Computed values

crystal	space group	system	method	remark	result	measured
AuFeZr2F11	C2/m, no. 12	-	PBE+U	-	largest atomic spin magnetic moment 3.800 μ_B	-
sodium ferrate(VI) (Na2FeO4)	Cmcm, no. 63	(001)-plane biaxial strain: -1.6%	HSE	-	largest atomic spin magnetic moment 1.489 μ_B	-
Fe2Cr3CoO8	Cm, no. 8	-	r²SCAN	-	largest atomic spin magnetic moment 3.890 μ_B	-
RbK2Mn3F9	P6_3/mmc, no. 194	-	PBE+U	-	largest atomic spin magnetic moment 4.660 μ_B	-
cubic lanthanum iron oxide	Pm-3m, no. 221	at 4 gigapascals	revPBE	doubtful	largest atomic spin magnetic moment 2.511 μ_B	LaFeO3 (Pnma) at ambient pressure: ordered moment = 4.4 μB (for Fe, 110 K, neutron powder diffraction)
K2Ni5Sn3	I4/mmm	-	GGA-PBE	-	largest atomic spin magnetic moment 0.000 μ_B	-
alpha-iron sesquioxide	R-3c, no. 167	-	PBE+U	doubtful: the run may have ended in a false, metastable or unconverged electronic or spin state	largest atomic spin magnetic moment 4.097 μ_B	ordered moment = 4.9 μB (α, for Fe)
Bi2MnAlO6	Amm2, no. 38	-	GGA-PBEsol	-	largest atomic spin magnetic moment 3.583 μ_B	-
Cr2MnAs	I-4, no. 82	-	GGA-PBE	-	largest atomic spin magnetic moment 2.240 μ_B	-
K2SrV2O7	I4/mmm, no. 139	-	r²SCAN	-	largest atomic spin magnetic moment 0.000 μ_B	-
Mn2CoNi	Pmmm	-1.2% biaxial strain in the (010) plane	GGA-PBE	-	largest atomic spin magnetic moment 2.419 μ_B; strain-induced change in total energy 2.520 meV atom⁻¹; avg. in-plane stress (+ = tension) -2.999 GPa	-
AuInCr4S8	F-43m	-	r²SCAN	-	largest atomic spin magnetic moment 2.720 μ_B	-